Computed values

When SnTiS$_4$ in P$\bar{3}$m1 is calculated with DFT (LDA) (remark: doubtful: it includes the strain energy of another functional's geometry), the formation energy is -0.95 eV atom⁻¹.
When copper antimony ditelluride in R3m is calculated with PET-OMAD-S (machine-learned potential), the formation energy is 0.13 eV atom⁻¹.
We ran DFT-PBE on BVC2 in R3m (remark: without LO-TO splitting) and found that its maximum zone-center phonon frequency (no LO-TO splitting) is 774 1/cm.
When BiAuF$_4$ in Cmmm is calculated with r2SCAN+D3(BJ), the ρ is 7.153 g/cm³, the ⟨d$_{NN}$⟩ is 2.284 angstrom, the b lattice parameter is 8.079 angstrom and the average distance from the Bi site to its 6 nearest neighbors is 2.290 angstrom.
In the lab, unstrained ZnSe (zincblende, F-43m) shows a bulk modulus of 62 GPa (ultrasonic). We ran Stillinger-Weber (force field) on ZnSe in P63mc (on the lattice of ZnS) and found that its incompressibility is 240 GPa.
We ran DFT-PBE on NiCdSe$_2$ in R3m (-0.8% biaxial strain in the (0001) plane) and found that its volume is 23.8 A^3/atom.
Experimentally, LaAlO3 (rhombohedral perovskite, R-3c) at ambient pressure has a density of 6.51 g/cm³. We ran DFT (LDA) on rhombohedral lanthanum aluminium oxide (at 9 GPa) and found that its ρ is 7.011 g/cm³, its ⟨d$_{NN}$⟩ is 1.981 angstrom and its min. NN distance for Al is 1.855 angstrom.
Measurements on CuTi (amorphous) find a Young's modulus of 98.1 GPa. We ran EAM (force field) on CuTi in R$\bar{3}$m (remark: doubtful: it relaxed to a cell whose proportions differ from the given one's by over 8%) and found that its Hill shear modulus is 29.03 GPa, its VRH Young's modulus is 78.65 GPa, its elastic stiffness constant C$_{11}$ is 159.9 GPa, its elastic stiffness constant C$_{12}$ is 71.06 GPa, its elastic stiffness constant C$_{13}$ is 51.70 GPa and its elastic stiffness constant C$_{33}$ is 147.3 GPa.
When Ni$_2$Co$_3$Fe$_3$ in Pmmm (at 6 GPa) is calculated with DFT-PBEsol, the magnetization M is 1.63 μB/atom.
We ran WC on cadmium metagermanate in R$\bar{3}$c (-1% biaxial strain in the (0001) plane) and found that its conduction-band effective mass is 0.18 m₀.
We ran DFT-PBE on InYSi$_2$O$_7$ in C2 (-1% uniaxial strain along [001]) and found that its harmonic mean of the directional hole effective masses is 2.422 m₀, its total energy per atom referenced to zero strain is 0.540 meV atom⁻¹ and its longitudinal stress in uniaxial tension (+) or compression (−) is -1.212 GPa.
We ran rVV10 on PbSi$_2$CGe$_2$ in P3m1 (+0.8% biaxial strain in the (0001) plane) and found that its (0001) out-of-plane strain is -0.069 %.
When magnesium tin nitride in P3m1 is calculated with PET-MAD-S 1.6 (machine-learned potential), the elastic stiffness constant C$_{44}$ is 55.54 GPa.
When Sn$_2$VS$_3$Se$_3$ in P3m1 is calculated with DFT (LDA), the magnetization M is 0.11 μB/atom.
When MoTiSr$_3$O$_7$ in I4mm (+1.6% uniaxial strain along [100], other dimensions held) is calculated with DFT-PBEsol, the ⟨d$_{NN}$⟩ is 2.112 angstrom, the shortest Mo nearest-neighbour distance is 1.948 angstrom and the largest Mo–ligand distance in the first coordination shell is 2.061 angstrom.
When Ti$_2$La$_3$N$_3$O$_4$ in I$\bar{4}$m2 (-0.5% uniaxial strain along [001]) is calculated with DFT-PBE, the conduction-band effective mass is 0.42 m₀.
We ran DFT-PBE on Zr$_3$Si$_5$C$_8$ in P3m1 (+2% uniaxial strain along [0001]) (remark: doubtful) and found that its average high-frequency dielectric constant is 13.49 and its orientationally averaged refractive index in the long-wavelength limit is 3.672.
When Zr0.5Ti0.5O2 (alloy, Pbcn) is measured, the band gap is 3.65 eV (diffuse reflectance at room temperature). When ordered Zr$_{0.5}$Ti$_{0.5}$O$_2$ in Cmmm is calculated with GW (G₀W₀@LDA), the calculated smallest valence-to-conduction band gap at the same k-point is 3.925 eV.
We ran DFT-PBE on orthorhombic platinum monogermanide (+1% uniaxial strain along [010]) and found that its near-Fermi-level density of states (DOS, window half-width ≈ 0.2 eV) is 0.276 states/eV per atom, its total energy per atom referenced to zero strain is 0.683 meV atom⁻¹ and its longitudinal stress in uniaxial tension (+) or compression (−) is 1.062 GPa.
When stannite copper cadmium tin selenide (+3% biaxial strain in the (001) plane, other dimensions held) is calculated with DFT-PBE, the ⟨d$_{NN}$⟩ is 2.547 angstrom, the shortest Cu nearest-neighbour distance is 2.495 angstrom and the largest Cu–ligand distance in the first coordination shell is 2.495 angstrom.
When Ge2SbGaTe5 in P3m1 is calculated with DFT (LDA), the volume is 26.3 A^3/atom.
We ran DFT (LDA) on a nanosheet of MoWSeS$_2$Te (remark: doubtful) and found that its EA is 4.76 eV.
We ran SevenNet-0 (machine-learned potential) on Mo$_2$CsSe$_6$ in Fd$\bar{3}$m and found that its formation energy is -0.40 eV atom⁻¹.
Experimentally, unstrained GeO2 (rutile, P42/mnm) has an optical gap of 5.35 eV (direct-allowed transition). When rutile GeO2 in P42/mnm (+2% uniaxial strain along [100]) is calculated with GW (G₀W₀@LDA), the calculated smallest valence-to-conduction band gap at the same k-point is 3.641 eV.